{"compound": "ThSnOS2", "space_group": "P4/nmm", "system": "compare: mixture", "method": "RPBE", "V_0 (RPBE) [Å³ per atom]": 25.17, "RPBE enthalpy of formation ΔH_f at 0 K [eV/atom]": -1.849}
{"compound": "LaRuSi", "space_group": "P4/nmm", "system": "compare: unasked", "method": "RPBE", "V_0 (RPBE) [Å³ per atom]": 22.22, "RPBE enthalpy of formation ΔH_f at 0 K [eV/atom]": -0.776, "experiment": "volume 20.92 Å³/atom (diffraction)"}
{"compound": "Ir2Si", "space_group": "Pnma", "system": "compare: mixture", "method": "RPBE", "V_0 (RPBE) [Å³ per atom]": 13.91, "RPBE enthalpy of formation ΔH_f at 0 K [eV/atom]": -0.452}
{"compound": "PbWO4", "space_group": "I41/amd", "system": "compare: structure", "method": "RPBE", "V_0 (RPBE) [Å³ per atom]": 18.76, "RPBE enthalpy of formation ΔH_f at 0 K [eV/atom]": -1.846, "experiment": "PbWO4 (I41/a): volume 14.91 Å³/atom (1 K, diffraction); PbWO4 (stolzite, I41/a): formation enthalpy -1.938 eV/atom"}
{"compound": "cubic CaZrF6", "space_group": "Fm-3m", "system": "compare: mixture", "method": "RPBE", "V_0 (RPBE) [Å³ per atom]": 20.68, "RPBE enthalpy of formation ΔH_f at 0 K [eV/atom]": -3.787}
{"compound": "gamma-MnO2", "space_group": "C2/m", "system": "compare: elements", "method": "RPBE", "V_0 (RPBE) [Å³ per atom]": 10.18, "RPBE enthalpy of formation ΔH_f at 0 K [eV/atom]": -1.540, "maximum atomic moment m_max at the RPBE level [Bohr magnetons]": 2.41, "experiment": "volume 9.73 Å³/atom (diffraction); MnO2 (phase not stated): formation enthalpy -1.796 eV/atom (298 K)"}
{"compound": "Ba3CeNiO6", "space_group": "R-3c", "system": "compare: mixture", "method": "RPBE", "V_0 (RPBE) [Å³ per atom]": 17.15, "RPBE enthalpy of formation ΔH_f at 0 K [eV/atom]": -2.338, "maximum atomic moment m_max at the RPBE level [Bohr magnetons]": 1.50}
{"compound": "TiBe2", "space_group": "Fd-3m", "system": "compare: elements", "method": "RPBE", "V_0 (RPBE) [Å³ per atom]": 11.35, "RPBE enthalpy of formation ΔH_f at 0 K [eV/atom]": -0.201, "maximum atomic moment m_max at the RPBE level [Bohr magnetons]": 0.81}
{"compound": "CaTmNiGe3", "space_group": "Cmmm", "system": "compare: mixture", "method": "RPBE", "remark": "4f levels left out", "V_0 (RPBE) [Å³ per atom]": 20.93, "RPBE enthalpy of formation ΔH_f at 0 K [eV/atom]": -0.592}
{"compound": "Li4In", "space_group": "R-3m", "system": "compare: mixture", "method": "RPBE", "V_0 (RPBE) [Å³ per atom]": 19.32, "RPBE enthalpy of formation ΔH_f at 0 K [eV/atom]": -0.203}
{"compound": "cubic perovskite CsZnF3", "system": "compare: structure", "method": "RPBE", "V_0 (RPBE) [Å³ per atom]": 16.83, "RPBE enthalpy of formation ΔH_f at 0 K [eV/atom]": -2.339}
{"compound": "NbCoAs", "space_group": "Pnma", "system": "compare: mixture", "method": "RPBE", "V_0 (RPBE) [Å³ per atom]": 14.34, "RPBE enthalpy of formation ΔH_f at 0 K [eV/atom]": -0.458, "maximum atomic moment m_max at the RPBE level [Bohr magnetons]": 0.00}
{"compound": "TiP2", "space_group": "Pnma", "system": "compare: mixture", "method": "RPBE", "V_0 (RPBE) [Å³ per atom]": 14.55, "RPBE enthalpy of formation ΔH_f at 0 K [eV/atom]": -0.776}
{"compound": "Na4SrSI4", "space_group": "Pmmn", "system": "compare: mixture", "method": "RPBE", "V_0 (RPBE) [Å³ per atom]": 35.51, "RPBE enthalpy of formation ΔH_f at 0 K [eV/atom]": -1.395}
{"compound": "V2B2C", "space_group": "R-3m", "system": "compare: mixture", "method": "RPBE", "V_0 (RPBE) [Å³ per atom]": 8.50, "RPBE enthalpy of formation ΔH_f at 0 K [eV/atom]": -0.555}
{"compound": "LiPt", "space_group": "P-6m2", "system": "compare: elements", "method": "RPBE", "V_0 (RPBE) [Å³ per atom]": 14.30, "RPBE enthalpy of formation ΔH_f at 0 K [eV/atom]": -0.606, "experiment": "volume 13.62 Å³/atom (diffraction)"}